When PdPtSn2S6 (Cm) is calculated with rev-vdW-DF2, the hole mass (harmonic mean over directions) is 1.234 m_e.
When FePd (Pmma) is calculated with DFT (PBEsol), the lowest optical phonon at the zone centre (negative if imaginary) is 94.51 cm⁻¹.
When VCo (Pm-3m) (-1.5% uniaxial strain along [111]) is calculated with HSE03, the net moment is 1.01 μB per atom.
We ran r2SCAN meta-GGA on Cd2Al (Immm) and found that its bulk modulus is 52 GPa.
We ran WC on FePd2Ni (P2/m) (at 12 GPa) and found that its net moment is 1.08 μB per atom.
We ran DFT (PBEsol) on Ti3GaN (Cmcm) (remark: without LO-TO splitting) and found that its top optical phonon is 620 cm⁻¹.
When AuAg2Sn4 (C2/m) (+1.5% biaxial strain in the (001) plane) is calculated with HSE06 hybrid DFT, the computed band gap is 0.00 eV.
We ran GLLB-SC on cubic KTaO3 (+2% biaxial strain in the (110) plane, other dimensions held) (remark: doubtful) and found that its hole mass (harmonic mean over directions) is 1.693 m_e.
When Hf3Ga2 (P4/mbm) is calculated with r2SCAN meta-GGA, the density of states within about 0.2 eV of the Fermi level is 1.008 states/eV per atom.
When MnAgTl2Te4 (I-42m) is calculated with DFT-LDA (remark: doubtful: it includes the strain energy of another functional's geometry), the energy of formation is 0.05 eV per atom.
When δ-GaSe (P63mc) (+2.4% uniaxial strain along [1-100], other dimensions held) is calculated with r2SCAN+D3(BJ), the computed band gap is 1.17 eV. When GaSe (P63mc) is measured, the band gap is 3.0 eV (film, 2 layers, 77 K, scanning tunnelling spectroscopy).
We ran r2SCAN meta-GGA on MnCu4ZnAlGa (P4/mmm) (on the lattice of MnCu4ZnInGa) and found that its net moment is 0.48 μB per atom.
We ran SevenNet-l3i5 (machine-learned potential) on MnMo7 (P4/mmm) (-0.8% biaxial strain in the (100) plane) and found that its energy relative to the unstrained cell is 1.307 meV/atom and its mean in-plane stress, positive in tension is -1.709 GPa.
We ran GAM on Ta3MoN2 (P-3m1) (P-3m1 order with 25% unlike pairs) (remark: doubtful: it includes the strain energy of another functional's geometry) and found that its energy of formation is -0.18 eV per atom.
We ran r2SCAN meta-GGA on K2NiPbO4 (P2/m) (spins alternating (010) planes) and found that its net moment is 0.00 μB per atom.
When IrNiPd4 (Amm2) (+0.75% biaxial strain in the (001) plane) is calculated with MACE-MPA-0 (machine-learned potential), the energy relative to the unstrained cell is 1.365 meV/atom and the mean in-plane stress, positive in tension is 1.991 GPa.
When LiCa5Hg5Sn (Imm2) is calculated with GAM, the density of states within about 0.4 eV of the Fermi level is 0.549 states/eV per atom.
When In2Al6Sb5As3 (P3m1) (-1.5% biaxial strain in the (0001) plane) is calculated with DFT (PBEsol), the computed band gap is 0.00 eV.
When TiNbMo14 (Cmmm) (+1.5% uniaxial strain along [001]) is calculated with r2SCAN meta-GGA (remark: doubtful), the energy relative to the unstrained cell is 2.981 meV/atom.
When HfTiSe4 (C2) is calculated with HSEsol (remark: doubtful: it includes the strain energy of another functional's geometry), the energy relative to the C2/m order is 0.565 meV/atom.
We ran SevenNet-0 (machine-learned potential) on Co2AgCu2 (R-3m) and found that its shear modulus (Hill average) is 43.55 GPa, its Young's modulus (Hill average) is 119.0 GPa, its elastic constant C11 is 237.6 GPa, its elastic constant C12 is 135.2 GPa, its elastic constant C13 is 83.25 GPa and its elastic constant C33 is 263.6 GPa.
We ran TASK on PbSnSSe (Pmm2) (remark: doubtful) and found that its hole mass (harmonic mean over directions) is 0.402 m_e.
We ran HSE06 hybrid DFT on Ag2Cu7 (P-31m) and found that its computed band gap is 0.00 eV.
We ran r2SCAN+rVV10 on W2TiMoTe8 (P3m1) (-0.8% uniaxial strain along [1-100]) and found that its volume is 26.2 Å³ per atom.